Computed values

According to Tersoff (force field), ZnO (space group F-43m, No. 216) (+1.5% uniaxial strain along [111]) has a strain energy per atom of 1.236 meV atom⁻¹ and a uniaxial normal stress (compression negative) of 2.281 GPa. According to rev-vdW-DF2, Ge2InSbTe5 (space group P3m1, No. 156) (+3% uniaxial strain along [1-100], other dimensions held) has a calculated E_gap of 0.0 eV. At the MACE-MPA-0 (machine-learned potential) level, Co6TaGeSi (space group P-6) shows a bulk modulus B of 202 GPa. At the DFT-PBE level, SnWO5 (space group Pm, No. 6) (-1.2% uniaxial strain along [001]) shows a calculated minimum direct band gap of 1.121 eV. According to DFT (r2SCAN), HfWO4 (space group Cmmm, No. 65) (-3% uniaxial strain along [001]) (remark: doubtful) has a uniaxial normal stress (compression negative) of -6.425 GPa. At the LAK level, InAgTe2 (space group P-421m) (remark: doubtful) shows an electronic DOS in a window of about ±0.2 eV centered on the Fermi energy of 0.117 states/eV per atom. According to DFT-PBEsol, Nb2AsP (space group Imm2, No. 44) (-2.25% biaxial strain in the (001) plane) has a mean atomic volume of 16 Å^3/atom. According to HSE06@PBE, a free-standing 2D crystal of As2O3 has an electron affinity χ of 1.5 eV. According to r2SCAN+D3(BJ), WAsI (space group Pm, No. 6) (-3% biaxial strain in the (001) plane) has a mean atomic volume of 22 Å^3/atom. In the lab, SiO2 (P42/mnm) shows an optical gap of 8.75 eV (single crystal, 290 K, optical absorption threshold). According to HSE06@PBE, stishovite (SiO2) has a calculated E_gap of 7.5 eV. According to DFT-PBEsol, In4PAsSb2 (space group R3m, No. 160) (+3% shear strain between [1-100] and [0001]) has an average nearest-neighbour interatomic distance of 2.666 Å, a shortest P–neighbor distance in the first coordination shell of 2.544 Å and a d_max from P to its first coordination shell of 2.651 Å. At the DFT-PBE level, PbPtF6 (space group R-3m, No. 166) shows a calculated minimum direct band gap of 2.146 eV.